DFT results

Crystal; Symmetry; System; Method; Remark; Theoretical bandgap energy [eV]; measured
monoclinic ZrIr3Ge2Si2; Pm, no. 6; -; mBEEF; -; 0.00; -
monoclinic In3PAsSb; Pm, no. 6; uniaxially strained by -3.6% along [100], zero transverse strain; hybrid DFT (HSE06); -; 0.40; -
tetragonal SrCu2Ga2; P4/nmm, no. 129; -; HSE12; -; 0.00; -
Heusler Co2FeSi; -; uniaxially strained by +3% along [111], zero transverse strain; DFT-PBEsol; -; 0.00; -
orthorhombic Zr4N4AtI3; Pmm2, no. 25; -; rev-vdW-DF2; -; 1.04; -
rhombohedral C6H18Cr2N12; R-3, no. 148; uniaxial [1-100] strain of -1.6%; r²SCAN+rVV10; -; 2.87; -
orthorhombic ZnPbP2; Aem2, no. 39; -; hybrid DFT (HSE06); -; 0.35; -
LaScO2Se; Cmcm; -; HSEsol; -; 3.04; -
tetragonal Mg2ZnO3; I4/mmm, no. 139; (100)-plane biaxial strain: +1%, cell clamped out of plane; HSE06@PBE; -; 4.16; -
trigonal MgCuZn4O6; P3, no. 143; -; hybrid DFT (HSE06); doubtful; 2.43; -
orthorhombic HfZrO2Se2; Pmm2, no. 25; under 5 GPa; GLLB-SC; -; 1.99; -
rhombohedral Ge2S3H2; R-3, no. 148; (0001) biaxial strain, ε = +1.5%; GW (G0W0@r²SCAN); -; 4.65; -
MgSi12; -; two-dimensional structure; DFT-PBEsol; -; 0.00; -
monoclinic Ga8N4P2SbAs; Cm, no. 8; -; hybrid DFT (HSE06); -; 0.00; -
Co3PdNi4; Cm; -; DFT-PBEsol; -; 0.00; -
rhombohedral YPd4Cu2Si; R-3m, no. 166; -; WC; -; 0.00; -
hexagonal Na3Ba3Sb2Bi; P-62m, no. 189; +2.4% [11-20]/[0001] shear strain; DD-r²SCANH; -; 1.50; -
orthorhombic PtNO2F6; Cmmm, no. 65; uniaxial [010] strain of +0.8%; rev-vdW-DF2; -; 0.00; -
CaPb2Se3; I4/mmm; on the lattice of CaPb2S3; hybrid DFT (HSE06); -; 1.13; -
hexagonal NbAuGa; P-6m2, no. 187; -; DFT (r2SCAN); -; 0.00; -
rhombohedral Mn5CoNi; R3m, no. 160; (0001) biaxial strain, ε = -1%; hybrid DFT (HSE06); -; 0.00; -
CuGeO3; R3c; -; r²SCAN+D3(BJ); -; 0.00; CuGeO3 (orthorhombic chain germanate, Pmma): band gap 3.5 eV (optical absorption)
trigonal RbCrTeO6; P312, no. 149; under 5 GPa; mBJ; -; 1.88; -
trigonal Hf5S2Se6Te2; P3m1, no. 156; (0001) biaxial strain, ε = -1.2%; LAK; -; 0.00; -